CdSiP2 [I-42d]
functional: an optimally tuned hybrid (PBE-based)
optimally tuned short-range exact-exchange fraction: 22.7 %
second central moment of the Wannier function used in the tuning procedure: 3.26 Å²

ordered Ga$_{0.5}$Al$_{0.5}$Te [#36]
functional: r2SCAN+rVV10
formation energy per atom: -0.43 eV atom⁻¹

Mg2W3N5 [P-6m2]
functional: r2SCAN
total magnetic moment per atom: 0.00 Bohr magnetons per atom

NiIrSb2 [P-3m1], (10-10) surface, sites: 1
functional: RPA, on RPBE's structures
RPA adsorption energy of H: -0.41 eV

Cu$_5$Sb$_2$ (copper antimonide) [#72]
functional: r2SCAN
total magnetic moment per atom: 0.00 Bohr magnetons per atom

Si$_{35}$C$_{37}$ [#6]
functional: HSE06
cell volume per atom: 10.2 Å³ per atom

(110) AsTe$_5$ surface [#65]
functional: r2SCAN+rVV10
surface energy: 0.31 J/m^2

Rh7In3 [C2/m]
functional: r2SCAN
calculated density: 11.46 g cm⁻³
energy above the convex hull of competing phases: 92 meV per atom
cohesive energy of the solid: 4.75 eV atom⁻¹
total DOS at the Fermi energy: 0.98 per eV per atom

V4Si3O16 [I-43d]
functional: r2SCAN+U
formation energy per atom: -2.57 eV atom⁻¹

LiCuAl$_2$S$_4$ (lithium copper aluminum sulfide) [#7]
functional: r2SCAN
splitting between the lowest and next conduction bands at the conduction band minimum: 0.69 eV
smallest separation ΔE$_{min}$ to the next band for near-edge hole states: 0.00 eV
smallest principal effective mass of holes: 3.15 m_0
largest principal effective mass of holes: 12.14 m_0
splitting between the spin-up and spin-down valence band maxima: 0.00 eV
splitting between the top two valence bands at the VBM: 0.17 eV

ZnWO$_4$ (zinc tungsten oxide) [#13], neutral vacant oxygen site (Va$_\text{O}$), O-rich regime
functional: r2SCAN
formation enthalpy: 5.24 eV

LaCuO2 [P21/m]
functional: r2SCAN+U+rVV10
cell volume per atom: 14.9 Å³ per atom
lab value: LaCuO2 (R-3m): volume 18.10 Å³/atom (diffraction)